## BiO2 (P42/mnm), started as rutile
MS-B86bl results
density of states within about 0.4 eV of the Fermi level: 0.360 states/eV per atom

## tetragonal Sn₄Mo (I4̄2m)
DFT (LDA) results
density of states within about 0.4 eV of the Fermi level: 0.591 states/eV per atom

## tetragonal Au₄Cr (I4/m), collinear up-up-down state
OFR2 results
density of states within about 0.4 eV of the Fermi level: 0.445 states/eV per atom
spin polarisation near the Fermi level: 9.49 %
largest spin moment on one atom: 3.672 μB
energy relative to the parallel start: -26.65 meV per Cr atom
experimental value: Au4Cr (Au4X structure, I4/m): ordered moment 3.2 μB (for Cr, literature magnetic measurement)

## rhombohedral P₁₃C₂ (R3̄m)
hybrid DFT (HSE06) results
density of states within about 0.4 eV of the Fermi level: 0.322 states/eV per atom

## monoclinic ordered Zr₀.₃₇₅Hf₀.₆₂₅Si (Pm)
DFT (r2SCAN) results
density of states within about 0.4 eV of the Fermi level: 0.265 states/eV per atom

## trigonal Hf₃VS₄Te₄ (P3m1), strained +3.6% in shear between [112̄0] and [0001]
r2SCAN+rVV10 results
remark: doubtful: the cells may differ in a second way, such as a distortion that only some of them made, so their differences needn't come from the stated change
density of states within about 0.4 eV of the Fermi level: 0.308 states/eV per atom
spin polarisation near the Fermi level: 34.62 %
largest spin moment on one atom: 1.622 μB
energy relative to the unstrained cell: -0.349 meV/atom

## orthorhombic BiSnIn (Pnma), +1.5% isotropic strain within the (010) plane
AM05 results
density of states within about 0.4 eV of the Fermi level: 0.553 states/eV per atom

## orthorhombic Al₃Ru₄Mo (Pmmm)
DFT (r2SCAN) results
density of states within about 0.4 eV of the Fermi level: 0.343 states/eV per atom

## tetragonal Ni₉MoAs₂ (P4/mmm)
DFT (r2SCAN) results
density of states within about 0.4 eV of the Fermi level: 0.990 states/eV per atom

## orthorhombic Au₃Ge (Pmmn)
vdW-DF results
density of states within about 0.4 eV of the Fermi level: 0.263 states/eV per atom

## rhombohedral Zr₆HfN₇ (R3̄m)
DFT (r2SCAN) results
density of states within about 0.4 eV of the Fermi level: 0.323 states/eV per atom

## trigonal MoW₅N₆ (P3m1), -2% isotropic strain within the (0001) plane
DFT (r2SCAN) results
density of states within about 0.4 eV of the Fermi level: 0.621 states/eV per atom
energy relative to the unstrained cell: 14.06 meV/atom
mean in-plane stress, positive in tension: -10.06 GPa

## monoclinic CrAuTe₂ (Cm)
DFT (PBEsol) results
remark: not the ground state
density of states within about 0.4 eV of the Fermi level: 0.374 states/eV per atom
largest spin moment on one atom: 2.747 μB

## monoclinic PbCuSiP₃ (Cm)
DFT (PBEsol) results
density of states within about 0.4 eV of the Fermi level: 0.221 states/eV per atom

## LiCu2F4 (Fd-3m)
DFT (PBEsol) results
density of states within about 0.4 eV of the Fermi level: 0.847 states/eV per atom
spin polarisation near the Fermi level: -82.79 %
largest spin moment on one atom: 0.424 μB

## V4CuTe8 (F-43m)
DFT (r2SCAN) results
density of states within about 0.4 eV of the Fermi level: 0.469 states/eV per atom
spin polarisation near the Fermi level: 33.30 %
shear modulus (Hill average): 23.33 GPa
Young's modulus (Hill average): 60.73 GPa
elastic constant C11: 83.13 GPa
elastic constant C12: 34.95 GPa

## monoclinic PtPd₄Mn (C2/m), +3% isotropic strain within the (001) plane
DFT (r2SCAN) results
density of states within about 0.4 eV of the Fermi level: 0.986 states/eV per atom
largest spin moment on one atom: 4.172 μB

## orthorhombic CuMoNbTi (Pmmm)
vdW-DF2 results
density of states within about 0.4 eV of the Fermi level: 0.965 states/eV per atom

## CrPt9Cu2 (P4/mmm)
MS1 results
density of states within about 0.4 eV of the Fermi level: 0.879 states/eV per atom
spin polarisation near the Fermi level: 7.49 %
largest spin moment on one atom: 2.632 μB

## tetragonal TaZrK₂N₆ (P4/mmm), P4/mmm-type order, 33% pairs of dissimilar atoms
rMS-RPBEl results
density of states within about 0.4 eV of the Fermi level: 0.989 states/eV per atom

## orthorhombic ordered Sn₃Te₀.₅Se₀.₅ (Pmm2), -0.8% isotropic strain within the (010) plane
DFT (PBEsol) results
remark: doubtful
density of states within about 0.4 eV of the Fermi level: 0.406 states/eV per atom
energy relative to the unstrained cell: 1.781 meV/atom

## HfTaO4 (P4/nmm)
HLE17 results
density of states within about 0.4 eV of the Fermi level: 0.728 states/eV per atom

## Y3MoO6 (R-3), +3% biaxial strain in the (10-10) plane, other dimensions held
DFT (PBEsol) results
remark: doubtful: a missing or small moment may come from starting with too little spin, or none
density of states within about 0.4 eV of the Fermi level: 0.622 states/eV per atom
energy relative to the unstrained cell: 23.18 meV/atom
mean in-plane stress, positive in tension: 9.078 GPa

## orthorhombic Cd₅MnZrHf₅ (Imm2)
hybrid DFT (HSE06) results
density of states within about 0.4 eV of the Fermi level: 0.418 states/eV per atom

## orthorhombic Sn₃CuAgAu₇ (Imm2)
DFT (r2SCAN) results
density of states within about 0.4 eV of the Fermi level: 0.304 states/eV per atom

## orthorhombic ordered MnGa₀.₂₅Al₀.₇₅ (Pmmm), FM
DFT (r2SCAN) results
density of states within about 0.4 eV of the Fermi level: 0.508 states/eV per atom
spin polarisation near the Fermi level: -37.00 %
largest spin moment on one atom: 2.921 μB

## tetragonal NiCoFe₁₄ (I4/mmm)
DFT (PBEsol) results
density of states within about 0.4 eV of the Fermi level: 0.935 states/eV per atom
spin polarisation near the Fermi level: 5.32 %
largest spin moment on one atom: 2.416 μB

## trigonal CrTiWC₃ (P3m1)
DFT (r2SCAN) results
density of states within about 0.4 eV of the Fermi level: 0.500 states/eV per atom
spin polarisation near the Fermi level: 19.24 %
largest spin moment on one atom: 0.396 μB

## trigonal ZnMn₈Nb₃ (P3m1)
AM05 results
remark: doubtful: the average over energy may be far from the value at the Fermi level itself, and can even change the other way
density of states within about 0.4 eV of the Fermi level: 1.162 states/eV per atom

## Mn4FeRu3Ni4Sn4 (P-43m)
BEEF-vdW results
density of states within about 0.4 eV of the Fermi level: 0.613 states/eV per atom
spin polarisation near the Fermi level: -2.75 %
largest spin moment on one atom: 3.505 μB

## monoclinic Si₅Ge₆C (Pm), external pressure of 6 GPa
r2SCAN+SOC results
density of states within about 0.4 eV of the Fermi level: 0.052 states/eV per atom

## rhombohedral Ni₃V (R3̄m), in the NbNi₃ lattice
DFT (PBEsol) results
remark: doubtful: the average over energy may be far from the value at the Fermi level itself, and can even change the other way
density of states within about 0.4 eV of the Fermi level: 1.251 states/eV per atom